DFT results

- BaCa₂OSb₂Sr (space group No. 107), (100) facet, 4.8 Å film: DFT-r2SCAN ionization potential (IP) 2.4 eV
- γ-GeSe₄Sr₂: DFT-PBEsol volume per atom 28 Å^3/atom [expt.: volume = 28.70 Å³/atom (diffraction)]
- Hf₂InN (space group No. 160), (112̄0) facet, 8.0 Å film: r2SCAN+SOC (remark: doubtful: it includes the strain energy of another functional's geometry) surface energy γ 1.8 J/m^2
- LaAsS (space group Pnma): r2SCAN+D3(BJ)-ATM volume per atom 24 Å^3/atom
- copper chromium disulfide (space group No. 160), (112̄0) facet, 6.9 Å film: SCAN EA 4.8 eV
- Pb₅Se₆Sn (space group No. 164), neutral point defect V_{Se} (site 2 of 3), 36-atom cell: DFT-HSE06 theoretical gap between the highest occupied and lowest unoccupied levels 0.374 eV
- strontium hexafluorotitanate (space group No. 225), point defect Bi_{Ti}, 1 in 4: revTPSS net spin magnetization integrated over the cell 1 μB, highest spin magnetic moment among all atomic sites 0.240 μB
- O₇V₂Y₂ (space group No. 227), point defect Ru_{V}, 1 in 8: HSE12s net spin magnetization integrated over the cell 9 μB, highest spin magnetic moment among all atomic sites 1.470 μB